Computed values

With DFT (PBE), we obtain for the (100) surface of InAl6 (space group C2/m) (14.2 Å film) a near-Fermi-level density of states (DOS, window half-width ≈ 0.2 eV) of 0.439 states/eV per atom.

Calculations on the ordered ZnS₀.₅Se₀.₅ (112̄0) surface (space group P3m1) (9.9 Å thick film) with PET-OMAD-S (machine-learned potential) yield a surface energy of 0.4 J m-2.

Calculations on the (112̄0) face of lutetium(III) fluoride (LuF₃) (space group P3̄m1) (7.7 Å thick film) with HSE06@PBE yield a calculated E_gap of 9.4 eV.

Calculations on the tetragonal cesium hydrogen fluoride (100) surface (12.2 Å thick film) with HSE06@PBE yield an E_vac − E_VBM of 9.3 eV.

With PBE+D3(BJ), we obtain for a 2D slab of ordered Bi₂Se₁.₅Te₁.₅ (space group P2/m) (1-layer-thick film) an enthalpy of formation of -0.2 eV per atom.

With DFT (r2SCAN), we obtain for the (110) surface of ZrPtSn (space group F-43m) (6.8 Å film) an E_vac − EF of 4.2 eV.

Calculations on the Heusler ZrCo₂Sn (110) surface (4.4 Å thick film) with DFT (PBEsol) yield a near-Fermi-level density of states (DOS, window half-width ≈ 0.2 eV) of 0.928 states/eV per atom and a maximum spin magnetic moment on a single atom of 0.000 μ_B.

Calculations on Cd2V2O7 (space group C2/m) with B3LYP yield a calculated lowest direct bandgap of 4.432 eV.

With r2SCAN0, we obtain for a (110) film of YSc2N3 (about 9 Å thick ({100} on the underlying cubic axes), with In for the outermost Y) a calculated lowest direct bandgap of 2.483 eV.

Calculations on h-tungstia (space group P6/mmm) with DFT (PBEsol) (remark: doubtful: it includes the strain energy of another functional's geometry) yield an enthalpy of formation of -2.1 eV per atom. Experiment gives WO3 (monoclinic, P21/c) a formation enthalpy of -842.7 kJ/mol (298 K).

Calculations on CuAl (space group P4/mmm) with revPBE yield a calculated E_gap of 0.0 eV. Measurements on CuAl (body-centered orthorhombic) find a band gap of 0 eV (metallic, no gap).

With DFT (PBE), we obtain for Y(Ba) in Ba₃N (space group P6₃/mcm) (1 of 18 replaced) a near-Fermi-level density of states (DOS, window half-width ≈ 0.4 eV) of 0.931 states/eV per atom.

With DFT (r2SCAN), we obtain for V(Mg)× in MgYAg (space group P31m) (27-atom simulation cell) a near-Fermi-level density of states (DOS, window half-width ≈ 0.4 eV) of 0.808 states/eV per atom.

With DFT (PBE), we obtain for the CdBiS₂Br (100) surface (space group C2/m) (13.3 Å thick film) an E_vac − E_VBM of 5.1 eV.

With DFT (PBE), we obtain for the (0001) surface of RuCo2 (space group P-3m1) (6.1 Å film) (remark: not the ground state; doubtful: it includes the strain energy of another functional's geometry) a surface energy of 2.4 J m-2.

Calculations on Ag(Hg) in ordered Cd₀.₅Hg₀.₂₅Zn₀.₂₅S (space group P3m1) (1 of 4 replaced) with PBEsol+U (remark: doubtful: the moment doesn't fit the electron count, so bands are partly filled on this k-mesh) yield a total magnetic moment per cell of 0.558 μ_B and a maximum spin magnetic moment on a single atom of 0.091 μ_B.

With DFT (r2SCAN), we obtain for the (112̄0) face of disilver monofluoride (Ag₂F) (space group P3̄m1) (4.3 Å thick film) a near-Fermi-level density of states (DOS, window half-width ≈ 0.2 eV) of 0.226 states/eV per atom.

Calculations on RbLaSi₄ (space group C222₁) with DFT (PBEsol) yield a near-Fermi-level density of states (DOS, window half-width ≈ 0.4 eV) of 0.280 states/eV per atom.

With PBE+D3(BJ), we obtain for a 2D slab of 1T-hafnium(IV) sulfide (space group P3̄m1) (5 ML) a cleavage energy Ecl of 0.4 J m-2.

Calculations on the (11-20) surface of CSi7 (space group R3m) (9.1 Å film) with DFT (PBEsol) yield a calculated E_gap of 0.0 eV.

With DFT (LDA), we obtain for LuAuGe (space group P63mc) (remark: doubtful) a near-Fermi-level density of states (DOS, window half-width ≈ 0.2 eV) of 0.133 states/eV per atom.

With DFT (LDA), we obtain for Si₄CGe₃ (space group P1) a lattice parameter along the a axis of 3.669 Å, a unit-cell edge length b of 6.365 Å and a cell parameter along the c axis of 6.385 Å.

With DFT (PBE), we obtain for the B1 barium monosulfide (110) surface (17.8 Å thick film) (remark: doubtful: it includes the strain energy of another functional's geometry) a surface energy of 0.7 J m-2.

Calculations on ordered GeS₀.₅Te₀.₃₇₅Se₀.₁₂₅ (space group Cm) with DFT (LDA) yield an electron effective mass m* of 0.34 m₀.

With LAK, we obtain for the (100) face of lithium metagermanate (Li₂GeO₃) (space group Cmc2₁) (9.7 Å thick film) a conduction band minimum below the vacuum level of 1.9 eV.

With PBE+D3(BJ), we obtain for the ordered In₀.₅Ga₀.₅P₀.₅Sb₀.₅ (112̄0) surface (space group P3m1) (4.3 Å thick film) an E_vac − E_VBM of 5.1 eV.

Calculations on a neutral Ba vacancy in BaSrTi2O6 (space group P4mm) (40-atom cell, from the pure elements) with DFT (PBE) yield an energy of formation of 8.3 eV.

With DFT (PBE), we obtain for the ordered LiTa₀.₅Nb₀.₅O₃ (112̄0) surface (space group R3̄) (5.2 Å thick film) (remark: doubtful: the cells may differ in a second way, such as a distortion that only some of them made, so their differences needn't come from the stated change) an E_vac − E_VBM of 6.6 eV.

Calculations on FeCo₅ (space group Cm) with DFT (PBEsol) yield a near-Fermi-level density of states (DOS, window half-width ≈ 0.4 eV) of 1.228 states/eV per atom, a spin polarisation of the electronic states near the Fermi level of -25.44 % and a maximum spin magnetic moment on a single atom of 2.304 μ_B.

Calculations on a sheet of BiSbTe3 (space group R3m) (1 layer) with DFT (LDA) yield an E_vac − E_VBM of 5.3 eV.

With DFT (PBE), we obtain for In(Mo) in ordered W₀.₅Mo₀.₅S₂ (space group R3m) (1 of 4 replaced) a calculated largest spacing between adjacent energy levels near the Fermi level of 0.572 eV and a calculated highest occupied to lowest unoccupied eigenvalue gap of 0.000 eV. In experiments on W0.5Mo0.5S2 (R3m), the band gap is 2.2 eV (nanostructure, 1 layer, 295 K, scanning tunnelling spectroscopy).

With PW91, we obtain for the LaFeSi (101) surface (space group P4/nmm) (10.5 Å thick film) (remark: doubtful: it includes the strain energy of another functional's geometry) a surface energy of 1.4 J m-2.